KSi2P3 (space group C2/c), on the r2SCAN structure by G0W0@r²SCAN => theoretical minimum direct energy gap 2.08 eV
phenacite-type Ge3N4 by MS2 => formation energy from the elements -0.1 eV per atom; vs lab value: Ge3N4 (phase not stated): formation enthalpy -61.9 kJ/mol, or -0.0917 eV/atom (298 K)
chalcopyrite CdSiAs2, structure relaxed at the r²SCAN level by B3LYP => theoretical minimum direct energy gap 1.61 eV; vs lab value: band gap 1.55 eV (chalcopyrite, 298 K, direct)
TbMnO3 (space group Pnma, no. 62) by r²SCAN+D4 (remark: with HSE06's ε∞) => highest phonon frequency as q → 0 including the nonanalytic term 735 1/cm
half-Heusler HfPdSn by HSEsol => unit cell dimension a 6.266 Å; vs lab value: a = 6.299 Å (diffraction)
PrRu4P12 (space group Im-3) by revPBE+D3 => effective isotropic shear modulus μ 109 GPa, tensile modulus (isotropic) 273 GPa, Poisson coefficient ν in the isotropic approximation 0.256, elastic constant C11 331 GPa, elastic constant C12 114 GPa, elastic constant C13 114 GPa
chalcopyrite CdSiP2 by PBE0 (remark: the highest polar mode's) => TO(Γ) frequency 492 1/cm
B2 ErAu by MS2 => formation energy from the elements -0.9 eV per atom